According to PBE, CaCeS2 (#166) has a bulk modulus B of 64 GPa.

At the r2SCAN level, BaMgGe (P4/nmm) shows a magnetic moment per atom of 0.0 μB per atom.

According to r2SCAN, K2AgCuF6 (#139) has an E_f of -2.2 eV per atom.

At the PBE level, Gd6InSn (Fm-3m) shows an E_f of -0.4 eV per atom.

According to PBE+U, Cs2MnF5 (#36) has a cell volume per atom of 24 A^3/atom.

According to HSE06, Ac3AlO6 (#36) has a theoretical energy band gap of 5.2 eV.

At the r2SCAN+rVV10 level, Tl2AuSbSe3 (#198) shows a magnetic moment per atom of 0.0 μB per atom.

According to r2SCAN+rVV10, Cs2CaSiTe4 (#121) has an E_f of -1.1 eV per atom.

According to r2SCAN+rVV10, Nb4SiN2S (#187) has a cell volume per atom of 14 A^3/atom.

According to r2SCAN+rVV10, InSnGeTe (R-3m) has a cell volume per atom of 32 A^3/atom.

In experiments on CoMn2O4 (spinel), the saturation moment per atom is 0.014 μB (4 K). At the r2SCAN+U level, CoMn2O4 (#63) shows a magnetic moment per atom of 0.7 μB per atom.

In the lab, TiS3 (P21/m) shows an optical gap of 1.07 eV (at an unstated temperature, from the photocurrent's spectrum, on interconnected ribbons). According to PBE, TiS3 (P21/m) has a theoretical energy band gap of 0.2 eV.

According to r2SCAN+rVV10, AgInTe2 (#33) has a magnetic moment per atom of 0.0 μB per atom.

At the PBEsol level, Sc2CoNi3Sn2 (#224) shows a magnetic moment per atom of 0.0 μB per atom.

At the r2SCAN+rVV10 level, SrBiO2I (C2/m) shows a ρ_calc of 6.66 g/cm^3, a decomposition energy ΔEd (compound minus competing phases) of 20 meV per atom and an atomization energy per atom of 4.37 eV per atom.

At the r2SCAN level, Cu2MnVS4 (#6) shows an E_f of -0.8 eV per atom.

At the HSE06 level, Lu2Mo3O12 (#81) shows a theoretical energy band gap of 4.1 eV.

According to r2SCAN+U+rVV10, RbVWBr6 (#149) (remark: the magnetic order is undecided) has a max. atomic moment of 2.60 μB, a μ0M of 0.23 T and an energy change from FM to the most stable non-FM ordering of 0.0 meV per magnetic atom.

According to r2SCAN+rVV10, RbSmO2 (#166) (remark: 4f moments left out) has a magnetic moment per atom of 0.0 μB per atom.

At the r2SCAN+U level, MgNiPtO4 (#74) shows a ρ_calc of 7.36 g/cm^3.

At the r2SCAN level, Tl2TaF7 (#115) shows an E_f of -3.0 eV per atom.

At the DD-r2SCANH with spin-orbit coupling level, Li2InAlS4 (I-4) shows a DD-r2SCANH minimum direct gap minus fundamental gap of 0.00 eV.

Experimentally, LiBF4 (P3121) has a density of 1.967 g/cm³. At the PBE level, LiBF4 (#141) shows a ρ_calc of 2.40 g/cm^3, a decomposition energy ΔEd (compound minus competing phases) of 65 meV per atom and an atomization energy per atom of 4.99 eV per atom.

According to r2SCAN, Li2ZrSiO5 (P4/nmm) has a magnetic moment per atom of 0.0 μB per atom.

At the r2SCAN+U level, Na3Cr4O12 (#1) shows a max. atomic moment of 2.32 μB, a μ0M of 0.00 T and an energy change from FM to the most stable non-FM ordering of -2 meV per magnetic atom.

According to r2SCAN, SrTiF5 (P21/c) has an E_f of -3.9 eV per atom.

At the r2SCAN+rVV10 level, Ac2PdTe4 (P4/mmm) shows a ρ_calc of 7.20 g/cm^3, a decomposition energy ΔEd (compound minus competing phases) of 116 meV per atom and an atomization energy per atom of 4.54 eV per atom.

At the PBE level, Cu2B2S3 (#157) shows a theoretical minimum vertical gap between the valence and conduction bands of 1.10 eV.

According to r2SCAN+D4, TaI4Br (#79) has an E_f of -0.6 eV per atom.

According to r2SCAN+U+rVV10, Rb2NiMnBr6 (#127) has a ρ_calc of 4.49 g/cm^3.

According to r2SCAN, Hf6IrAs2 (#189) has an E_f of -0.8 eV per atom.

According to r2SCAN+U, LiMn2CrO6 (#146) has a cell volume per atom of 9 A^3/atom.